{"compound": "CuLaP2", "space_group": "I4/mmm", "method": "DFT-r2SCAN", "net magnetization [μ_B/atom]": 0.0}
{"compound": "wurtz-stannite CdLi2GeO4", "method": "DFT-r2SCAN", "volume [Å³/atom]": 12, "experiment": "volume 11.65 Å³/atom (diffraction)"}
{"compound": "Al2EuTe4", "space_group": "I422", "method": "DFT-PBE", "net magnetization [μ_B/atom]": 0.0}
{"compound": "AgVCl3", "space_group": "R-3", "method": "r²SCAN+U", "remark": "the magnetic order is undecided", "net magnetization [μ_B/atom]": 0.6}
{"compound": "Sr2ScSbO6", "space_group": "P21/c", "method": "r²SCAN+rVV10", "volume [Å³/atom]": 13}
{"compound": "PbYNa", "space_group": "F-43m", "method": "DFT-r2SCAN", "ΔHf [eV/atom]": -0.4}
{"compound": "dicopper telluride", "space_group": "P-3m1", "method": "DFT-HSE06", "volume [Å³/atom]": 21}
{"compound": "Ni2CdF7", "space_group": "C2/c", "method": "r²SCAN+U", "density [g/cm^3]": 4.51}
{"compound": "Hg2Pd3VS6", "space_group": "P-3m1", "system": "double counting: fixed, kelvin: 600", "method": "PBEsol+DMFT at 600 K with a fixed double counting", "smaller of the magnetic-ion shares of the valence and conduction band edge states in DMFT, taken as 0 when no gap exists or a wide band sets it [%]": 0.0}
{"compound": "ScTh2PSe4", "space_group": "C2/c", "method": "PBEsol, fully quasi-harmonic", "PBEsol orientation-averaged coefficient of linear thermal expansion α at 300 K in the full quasiharmonic approximation [ppm/K]": 10.4}
{"compound": "Ag5PS4Cl2", "space_group": "Amm2", "method": "DFT-r2SCAN", "calculated energy band gap [eV]": 1.8, "experiment": "optical gap 2.71 eV (at room temperature, by diffuse reflectance)"}
{"compound": "KZn3Sb2As", "space_group": "P4/nmm", "method": "r²SCAN+rVV10", "density [g/cm^3]": 5.26, "E_hull (compound itself excluded from the hull) [meV atom⁻¹]": 110, "cohesive energy of the solid [eV/atom]": 2.28, "density of states at the Fermi level [per eV per atom]": 0.26}
{"compound": "La2CuO4", "space_group": "P4/nmm", "method": "DFT-r2SCAN", "density [g/cm^3]": 6.89, "E_hull (compound itself excluded from the hull) [meV atom⁻¹]": 15, "cohesive energy of the solid [eV/atom]": 6.16, "experiment": "La2CuO4 (Cmce): density 7.03 g/cm³ (single crystal, annealed in N2)"}
{"compound": "V2CsF6", "space_group": "P6_3/mmc", "method": "r²SCAN+U", "volume [Å³/atom]": 17}
{"compound": "Fe4ScP2", "space_group": "P4_2/mnm", "method": "DFT-PBE", "ΔHf [eV/atom]": -0.7}
{"compound": "bcc Fe", "space_group": "Im-3m", "method": "DFT-PBE", "density [g/cm^3]": 8.17, "E_hull (compound itself excluded from the hull) [meV atom⁻¹]": 0, "cohesive energy of the solid [eV/atom]": 4.91, "density of states at the Fermi level [per eV per atom]": 0.98, "experiment": "density 7.87 g/cm³ (α), cohesive energy 4.29 eV per atom (0 K)"}
{"compound": "AlLi3P2", "space_group": "I-42d", "system": "spin-restricted", "method": "DFT-PBE", "volume [Å³/atom]": 16}
{"compound": "aluminium orthovanadate", "space_group": "P2/c", "system": "spin-restricted", "method": "DFT-r2SCAN", "ΔHf [eV/atom]": -2.8}
{"compound": "Os3YB2", "space_group": "P6/mmm", "method": "DFT-PBE", "calculated energy band gap [eV]": 0.0, "experiment": "Os3YB2 (orthorhombic): band gap 0 eV (a metal, no gap)"}
{"compound": "Sr2Bi2O2Se3", "space_group": "C2/m", "method": "DFT-r2SCAN", "density [g/cm^3]": 6.42, "E_hull (compound itself excluded from the hull) [meV atom⁻¹]": -53, "cohesive energy of the solid [eV/atom]": 4.07}
{"compound": "HfNaRbTe3", "space_group": "C2/c", "method": "r²SCAN+rVV10", "volume [Å³/atom]": 37}
{"compound": "Au7Cu", "space_group": "I4/mmm", "method": "DFT-r2SCAN", "ΔHf [eV/atom]": 0.0}
{"compound": "YAuGa", "space_group": "P63/mmc", "method": "DFT-r2SCAN", "net magnetization [μ_B/atom]": 0.0}
{"compound": "GdNa3O3", "space_group": "I4_132", "method": "DFT-r2SCAN", "ΔHf [eV/atom]": -2.2}